Simulation summary

LiFeSn₂O₆ (lithium iron tin oxide) [C2/c], Ru substituting for Fe, 1 in every 4 substituted | r2SCAN (remark: not the ground state) | lattice parameter a: 11.47 Å | b: 7.659 Å | c: 5.952 Å | doped-site bond distance d_avg, averaged over the 6 nearest neighbours: 2.063 Å | ΔV_atom/V_atom: 0.442 %
HfTiN₂O [I4mm] | r2SCAN | lattice parameter a: 3.881 Å | c: 10.39 Å
Ta6WMo5 [C2/m], Hf substituting for Mo (site 3 of 3), 1 in 10 | PBEsol | lattice parameter a: 7.872 Å | b: 13.62 Å | c: 4.549 Å | doped-site bond distance d_avg, averaged over the 8 nearest neighbours: 2.849 Å | ΔV_atom/V_atom: 1.407 %
intermetallic Au₈ZnAl₂ [P1̄] | r2SCAN | lattice parameter a: 4.822 Å | b: 6.000 Å | c: 7.426 Å | density: 14.95 g/cm^3 | mean nearest-neighbour (NN) spacing: 2.627 Å | shortest interatomic distance d_min: 2.550 Å
intermetallic Ca₃La₃Pd₄ [C2], Pt substituting for Pd (site 1 of 3), 1 in every 12 substituted | r2SCAN | lattice parameter a: 11.22 Å | b: 11.46 Å | c: 4.162 Å | doped-site bond distance d_avg, averaged over the 9 nearest neighbours: 3.094 Å | ΔV_atom/V_atom: -0.181 %
Y₆P₃TeSe₂ [P1̄], As substituting for P (site 2 of 2), 1 in every 9 substituted | r2SCAN | lattice parameter a: 4.067 Å | b: 8.278 Å | c: 9.221 Å | doped-site bond distance d_avg, averaged over the 6 nearest neighbours: 2.860 Å | ΔV_atom/V_atom: 0.437 %
intermetallic Ca₂Pd₃AuGa₄ [P4̄m2] | r2SCAN | lattice parameter a: 4.211 Å | c: 10.77 Å
Hf2TiVO8 [Pmmm], Er substituting for Hf (site 1 of 2), 1 in 6 | PBEsol | lattice parameter a: 3.094 Å | b: 6.588 Å | c: 6.682 Å | doped-site bond distance d_avg, averaged over the 6 nearest neighbours: 2.178 Å | ΔV_atom/V_atom: 0.954 %
Mg₂ScAs₂ (magnesium scandium arsenide) [P3̄m1] | r2SCAN | lattice parameter a: 4.241 Å | c: 6.670 Å | density: 3.890 g/cm^3 | mean nearest-neighbour (NN) spacing: 2.645 Å | average distance between Mg and its 4 nearest neighbours: 2.621 Å
intermetallic HfPt₆Ag [P4/mmm] | PBEsol | lattice parameter a: 3.966 Å | c: 7.891 Å | density: 19.49 g/cm^3 | mean nearest-neighbour (NN) spacing: 2.787 Å | average distance between Hf and its 12 nearest neighbours: 2.789 Å
intermetallic IrCoPtAl [P4mm] | r2SCAN | lattice parameter a: 2.802 Å | c: 6.901 Å
intermetallic Ba₂MgAu [R3m] | r2SCAN | lattice parameter a: 4.786 Å | c: 26.01 Å | density: 4.787 g/cm^3 | mean nearest-neighbour (NN) spacing: 3.168 Å | shortest interatomic distance d_min: 2.763 Å
Rb₂ThPbS₄ (rubidium thorium lead sulfide) [P2/m] | r2SCAN | lattice parameter a: 7.446 Å | b: 4.276 Å | c: 8.002 Å
CaSb2 [Fddd], Ga substituting for Sb (next to 4 Ca and 8 Sb), 1 in 16 | PBEsol | lattice parameter a: 6.208 Å | b: 6.259 Å | c: 33.09 Å | doped-site bond distance d_avg, averaged over the 12 nearest neighbours: 3.388 Å | ΔV_atom/V_atom: -1.190 %
CsCuC2 [P42/mmc] | r2SCAN | lattice parameter a: 4.906 Å | c: 9.302 Å [experimental value: a = 4.941 Å (X-ray powder diffraction)]
intermetallic Ti₄Ru₅Al [P4/mmm], Hf substituting for Ti (14-fold site), 12.5% Hf substitution | r2SCAN | lattice parameter a: 3.074 Å | c: 15.30 Å | doped-site bond distance d_avg, averaged over the 14 nearest neighbours: 2.862 Å | ΔV_atom/V_atom: 1.805 %